{"formula": "MnP-type FeP", "case": "(010)-plane biaxial strain: +1%", "xc": "WC", "remark": "doubtful", "N(E) within ~0.2 eV of EF [states/eV per atom]": 0.225}
{"formula": "PtPdTe4", "sg": "C2/m", "case": "(001)-plane biaxial strain: -1.6%", "xc": "GGA-PBEsol", "N(E) within ~0.2 eV of EF [states/eV per atom]": 0.447, "strain energy [meV/atom]": 4.047, "average in-plane normal stress (+ tensile, − compressive) [GPa]": -1.730}
{"formula": "PtGe", "sg": "P6_3/mmc", "xc": "LDA", "N(E) within ~0.2 eV of EF [states/eV per atom]": 0.427, "average Fermi velocity [10⁵ m/s]": 7.958, "relative total energy (Pnma phase taken as zero) [meV/atom]": 50.01}
{"formula": "ZnAl", "sg": "Pm-3m", "xc": "GGA-PBE", "N(E) within ~0.2 eV of EF [states/eV per atom]": 0.375, "average Fermi velocity [10⁵ m/s]": 16.93, "relative total energy (Cm phase taken as zero) [meV/atom]": 102.3}
{"formula": "Pt3Ni3Ge2Si", "sg": "Pm", "case": "(001) plane strained biaxially by -4.5%, remaining dimensions unchanged", "xc": "GGA-PBE", "N(E) within ~0.2 eV of EF [states/eV per atom]": 0.228}
{"formula": "RuCoSnAl", "sg": "P4mm", "case": "(001)-plane biaxial strain: -2%", "xc": "GGA-PBEsol", "N(E) within ~0.2 eV of EF [states/eV per atom]": 0.457, "spin polarization near the Fermi level [%]": 2.94, "highest spin moment of any atom [μB]": 0.308, "strain energy [meV/atom]": 12.16, "average in-plane normal stress (+ tensile, − compressive) [GPa]": -6.935}
{"formula": "CoB", "sg": "Pnma", "xc": "GGA-PBE", "remark": "doubtful", "N(E) within ~0.2 eV of EF [states/eV per atom]": 0.165}
{"formula": "Cu2NiSn", "sg": "Amm2", "case": "(001)-plane biaxial strain: +2%", "xc": "GGA-PBE", "N(E) within ~0.2 eV of EF [states/eV per atom]": 0.430}
{"formula": "Al2B2N3Sb", "sg": "P3m1", "case": "at p = 15 GPa", "xc": "r²SCAN", "N(E) within ~0.2 eV of EF [states/eV per atom]": 0.147}
{"formula": "Zr2InS3", "sg": "P-3m1", "xc": "GGA-PBE", "N(E) within ~0.2 eV of EF [states/eV per atom]": 0.478}
{"formula": "Pt5InP", "sg": "P4/mmm", "case": "(110)-plane biaxial strain: +1%", "xc": "SCAN", "N(E) within ~0.2 eV of EF [states/eV per atom]": 0.213}
{"formula": "CdAs", "sg": "P6_3/mmc", "xc": "GGA-PBE", "N(E) within ~0.2 eV of EF [states/eV per atom]": 0.575, "average Fermi velocity [10⁵ m/s]": 7.601, "relative total energy (Pbca phase taken as zero) [meV/atom]": 243.4}
{"formula": "Ba2TiTaO6", "sg": "P4/mmm", "xc": "LDA", "N(E) within ~0.2 eV of EF [states/eV per atom]": 0.231, "highest spin moment of any atom [μB]": 0.000}
{"formula": "D019 V3Sn", "sg": "P63/mmc", "xc": "GGA-PBEsol", "N(E) within ~0.2 eV of EF [states/eV per atom]": 1.346}
{"formula": "B2 AuZn", "sg": "Pm-3m", "xc": "r²SCAN", "N(E) within ~0.2 eV of EF [states/eV per atom]": 0.226, "G_Hill [GPa]": 24.33, "VRH-averaged elastic modulus E [GPa]": 68.88, "C11 [GPa]": 145.4, "C12 [GPa]": 131.2, "C44 [GPa]": 51.79, "experimental value": "C11 141.8 GPa (single crystal, ultrasonic pulse echo), C12 126.3 GPa (single crystal, ultrasonic pulse echo), C44 54.52 GPa (single crystal, ultrasonic pulse echo)"}
{"formula": "SrFePbBi", "sg": "I4/mmm", "xc": "LDA", "remark": "not the ground state", "N(E) within ~0.2 eV of EF [states/eV per atom]": 1.208, "spin polarization near the Fermi level [%]": -46.02, "highest spin moment of any atom [μB]": 2.453}